First-principles data

| Compound | Space group | observed | Functional | Result |
|---|---|---|---|---|
| intermetallic Ti3Re | #71 | - | r²SCAN | calculated band gap 0.0 eV |
| (111)-oriented double perovskite ReCaSr2O6 surface | - | - | r²SCAN | surface energy 1.1 J/m² |
| (10-10)-oriented intermetallic Ti5CuBi3 surface | #193 | - | r²SCAN | work function 4.2 eV |
| intermetallic Ta7W5 | #65 | - | Eliashberg theory (on r²SCAN's linear response, with PBEsol's spin-orbit correction) | Sommerfeld coefficient γ in r2SCAN, with any correction for spin-orbit coupling 33.75 mJ/(mol K²); superconducting temperature by anisotropic Eliashberg theory in r2SCAN, with any correction for spin-orbit coupling 0.8 K; electron-phonon coupling λ 0.464; superconducting temperature by isotropic Eliashberg theory in r2SCAN, with any correction for spin-orbit coupling 0.7 K; London penetration depth without defects in r2SCAN, with any correction for spin-orbit coupling 37 nm; coherence length without defects in r2SCAN, with any correction for spin-orbit coupling 750 nm |
| cadmium zinc telluride CdZnTe2 | #122 | - | AMSET without the carriers' screening of phonons (r²SCAN's bands fitted to HSE06's, with spin-orbit coupling) | share of polar phonons in the pure crystal's scattering of holes at 900 K 93 %; ratio of the best axis's peak power factor with holes at 900 K by AMSET to the worst axis's at that doping 1.0; peak power factor with holes at 900 K by AMSET along the best axis 15.8 μW/(cm K²); conductivity with 10¹⁹ holes per cm³ at 900 K by AMSET 26 S/cm; mobility with 10¹⁹ holes per cm³ at 900 K by AMSET 16 cm²/(V s) |
| ZnErAsO | #129 | - | r²SCAN | electronic permittivity by r2SCAN 8.91 |
| intermetallic Sc3CoRu2 | #65 | - | r²SCAN | ratio of the second-greatest to the greatest of the three principal plasma energies 0.71; share of sunlight that a flat surface absorbs 43 %; transmittance of daylight through a film 10 nm thick 29 %; plasmonic quality −ε1/ε2 at 633 nm 0.00; reflectance at 633 nm 46 %; contrast of the reflectance between polarisations at 633 nm 8 points |
| In3GaTe4 | I-42m | - | G0W0 from r²SCAN | inelastic mean free path of electrons at 5 eV by G0W0 2.2 nm |
| intermetallic MoRu2 | #63 | - | r²SCAN | volume 14 Å³ per atom |
| cadmium nickel oxide CdNi2O4 | #141 | - | r²SCAN+U | bulk modulus 153 GPa |
| vanadium selenide VSe5 | #63 | - | r²SCAN+rVV10 | density 5.17 g/cm³; energy above competing phases 15 meV/atom; cohesive energy 3.49 eV/atom; states at Fermi level 0.02 per eV per atom |
| lanthanum palladium antimonide LaPd4Sb2 | #136 | - | Eliashberg theory (on r²SCAN's linear response, with PBEsol's spin-orbit correction) | Sommerfeld coefficient γ in r2SCAN, with any correction for spin-orbit coupling 12.60 mJ/(mol K²); superconducting temperature by anisotropic Eliashberg theory in r2SCAN, with any correction for spin-orbit coupling 0.3 K; electron-phonon coupling λ 0.41; superconducting temperature by isotropic Eliashberg theory 0.2 K; London penetration depth without defects in r2SCAN, with any correction for spin-orbit coupling 68 nm; coherence length without defects 1813 nm |
| B2 CoFe | - | - | r²SCAN, from the optical spectrum | plasma energy of the free electrons 7.13 eV |
| GaCrSe3 | Pnma | - | r²SCAN | density 4.94 g/cm³; energy above competing phases -26 meV/atom; cohesive energy 3.58 eV/atom |
| calcium aluminum oxide Ca3Al2O6 | #146 | Ca3Al2O6 (Pm-3m): volume 13.43 Å³/atom (diffraction) | HSE | volume 14 Å³ per atom |
| neodymium platinum boride NdPt3B | #99 | - | GGA-PBEsol | resistivity at 300 K 9 μΩ cm |